DFT results

Formula & Space group & Case & Theory & Remark & Result & experiment \\
\hline
SnSb2Te & R3m & (0001) surface & r²SCAN+rVV10 & - & E_surf 0.23 J m-2 & - \\
TaSb2 & C2/m & (10-1) surface & r²SCAN & - & E_surf 0.89 J m-2 & - \\
Zn2AuGaTe4(110) surface & I-42m & - & r²SCAN & - & E_surf 0.27 J m-2 & - \\
TiTaO4 & Pmc2_1 & - & GGA-PBEsol & - & volumetric mass density 6.70 g/cm^3; formation energy with respect to competing phases 106 meV/atom; total DOS at the Fermi energy 0.62 per eV per atom & - \\
Hf3Ti2TaN6 & P6_3/mmc & - & r²SCAN & - & cell volume per atom 10.8 Å³/atom & - \\
GaV3O9 & C2/c & - & r²SCAN & - & volumetric mass density 3.12 g/cm^3; formation energy with respect to competing phases 5 meV/atom; cohesion energy 5.67 eV atom⁻¹ & - \\
Ca2V5O14 & P1 & - & r²SCAN+U & the magnetic order is undecided & maximum atomic magnetic moment μ_max 0.75 μ_B; magnetization 0.04 T; ferromagnetic stabilization energy relative to the lowest competing magnetic order 0.0 meV per magnetic atom & - \\
Ni2RhIr2 & Cmcm & - & r²SCAN & - & modulus of elasticity in shear 96 GPa; elastic modulus 257 GPa & - \\
GdAuO3 & Pbcm & - & HSE06, on the structure from r²SCAN, of the electrons alone, at long wavelengths & - & HSE06 birefringence 0.410; HSE06 refractive index 2.223 & - \\
ordered CdSn0.5Si0.5As2 & I-4 & - & r²SCAN+rVV10 & - & r2SCAN-BTE κl ∥ a at room temperature 6.20 W/(m K); component of the lattice thermal conductivity tensor along b at room temperature (DFT-r2SCAN, BTE) 6.20 W/(m K); c-axis lattice thermal conductivity at room temperature from the Boltzmann transport equation with r2SCAN 5.70 W/(m K); phonon mean free path at 50% cumulative lattice thermal conductivity at room temperature (BTE, r2SCAN) 214.5 nm; isotopically pure average lattice thermal conductivity at room temperature (r2SCAN, BTE) 6.11 W/(m K); 4-phonon to total scattering rate ratio for heat-carrying modes (phonon BTE, r2SCAN, 300 K) 14.6 % & - \\
Ti3Pt2AuO & Fd-3m & - & GGA-PBEsol & - & modulus of elasticity in shear 62 GPa; elastic modulus 170 GPa & - \\
Sc2Cu3Zn8Al6(10-11) surface & R-3m & - & GGA-PBEsol & - & E_surf 1.23 J m-2 & - \\
Cs2Pb2O3 & I2_13 & - & r²SCAN & - & total magnetic moment per atom 0.00 Bohr magnetons per atom & - \\
Li3Pd2Be13 & P-6m2 & (11-22) surface & GGA-PBEsol & - & E_surf 2.08 J m-2 & - \\
ordered Sr2AlTa0.25Nb0.75O6 & Pm-3m & - & HSE & - & calculated electronic band gap 4.67 eV & - \\
NbW2(213) surface & I4/mmm & - & r²SCAN & - & E_surf 3.42 J m-2 & - \\
KPrSnTe3 & P3m1 & - & r²SCAN+rVV10 & - & compression modulus 31 GPa & - \\
Mg2TaN3 & C2/m & - & r²SCAN & - & formation energy from the elements -1.32 eV atom⁻¹ & - \\
aluminum antimonate & Cmmm & temperature: 300 & HSE & - & BTE-calculated κ_latt in the direction of easiest heat flow at room temperature (DFT-HSE06) 58.40 W/(m K); directionally averaged lattice thermal conductivity κL of the isotopically pure crystal at room temperature from the HSE06 phonon BTE 43.81 W/(m K); Γ_4ph/Γ_total of heat-carrying modes (300 K, BTE, HSE06) 2.4 %; phonon mean free path at which the normalized cumulative κL reaches 0.5 (BTE with HSE06, T = 300 K) 71.1 nm; κL along a at room temperature (HSE06, BTE) 26.16 W/(m K); lattice thermal conductivity along the b axis at room temperature from the Boltzmann transport equation with HSE06 45.50 W/(m K) & - \\
NaB12 & I-42m & - & r²SCAN & - & cell volume per atom 7.9 Å³/atom & - \\
Mg3TiNi8Ge4 & Pm-3m & - & r²SCAN & - & formation energy from the elements -0.32 eV atom⁻¹ & - \\
Be5Al6O14 & P1 & - & HSE & - & calculated electronic band gap 7.60 eV & - \\
Mg3ZnS4 & P-43m & (210) surface & r²SCAN & - & E_surf 0.87 J m-2 & - \\
ordered Cu2Cd0.5Zn0.5O4 & P2/c & - & r²SCAN & - & formation energy from the elements -0.85 eV atom⁻¹ & - \\
Ag4AsPS6(010) surface & Cm & - & r²SCAN & - & E_surf 0.19 J m-2 & - \\
α-Zr2N2S & - & - & G₀W₀@r²SCAN, with spin-orbit coupling where it matters, averaged at 300 K, over all directions & - & mean G₀W₀ electron effective mass 0.41 m₀ & - \\
GaSiAs & P4_12_12 & - & r²SCANh & - & calculated electronic band gap 1.96 eV & - \\
SrNb2O4 & Pbcm & - & r²SCANh & - & optical permittivity ε_opt 7.66; frequency of the lowest-lying optic mode at the zone centre -11 cm^-1; highest phonon frequency at Γ with the non-analytical term correction 726 cm^-1 & - \\
As2O2S & P1 & - & HSE & - & calculated electronic band gap 3.40 eV & - \\
ε-Cu3Sn(001) surface & Pmmn & - & r²SCAN & - & work function φ 4.57 eV & - \\
ScHfIrPtSb2 & Pmm2 & - & r²SCAN+rVV10 & - & volumetric mass density 11.32 g/cm^3; formation energy with respect to competing phases 4 meV/atom; cohesion energy 6.19 eV atom⁻¹ & - \\
Ba3GeO & Pnma & - & HSE & - & calculated electronic band gap 0.64 eV & band gap = 0.58 eV (orthorhombic inverse perovskite, ceramic, 300 K, diffuse reflectance) \\